Computed values

CuPt4 (space group I4/m) by PET-MAD-S 1.6 (machine-learned potential) → lowest Γ-point phonon frequency excluding acoustic modes (imaginary reported as negative) 94.67 cm⁻¹
MoCo (space group P4/mmm), biaxially strained by -1% in the (001) plane by DFT-PBEsol → lowest Γ-point phonon frequency excluding acoustic modes (imaginary reported as negative) 183.0 cm⁻¹
Li2RbPSe4 (space group I-42m) by DFT-r2SCAN → hole effective mass (harmonic mean over directions) 2.138 m_e, frequency of the highest optical mode at Γ in the computed cell 424.3 cm⁻¹
iron monoboride (FeB) (space group Cmcm), biaxially strained by +1.2% in the (001) plane by DFT-HSE06 (remark: doubtful: the cells may be in different spin or electronic states, so their differences needn't come from the stated change) → lowest Γ-point phonon frequency excluding acoustic modes (imaginary reported as negative) 91.88 cm⁻¹
MgScCu2 (space group Immm) by DFT-r2SCAN → lattice parameter a 4.492 Å, b lattice parameter 4.495 Å, unit-cell parameter c 6.333 Å, ρ 5.100 g/cm3, nearest-neighbor distance averaged over all atoms 2.746 Å, average distance from Mg to its 8 nearest neighbors 2.749 Å
YTlPbI6 (space group P312) by r²SCAN+SOC → formation enthalpy -1.25 eV/atom
Na2CsNbO4 (space group I-42m) by DFT-PBEsol → low-frequency dielectric constant 7.0
dicobalt boride (Co2B) (space group C2/m) by DFT-r2SCAN → average volume per atom 8.8 Å³ per atom; vs observed: Co2B (I4/mcm): volume = 8.85 Å³/atom (diffraction)
Zn3ScS4 (space group Cmmm), using the Mg3ScS4 cell parameters by DFT-r2SCAN → nearest-neighbor distance averaged over all atoms 2.595 Å, mean distance d_avg of the 6 nearest atoms from the Zn site 2.600 Å
ZnZrF6 (space group R-3) by r²SCAN+D3(BJ) (remark: without LO-TO splitting) → highest-frequency Γ mode without LO–TO splitting 633 cm⁻¹
GaSBr (space group Pmn2_1) by DFT (LDA) → effective mass of electrons 0.27 m_e
KZn2BSe3Cl2 (space group R32) by SevenNet-0 (machine-learned potential) (remark: doubtful: it relaxed to a cell whose proportions differ from the given one's by over 8%) → lowest Γ-point phonon frequency excluding acoustic modes (imaginary reported as negative) -39.23 cm⁻¹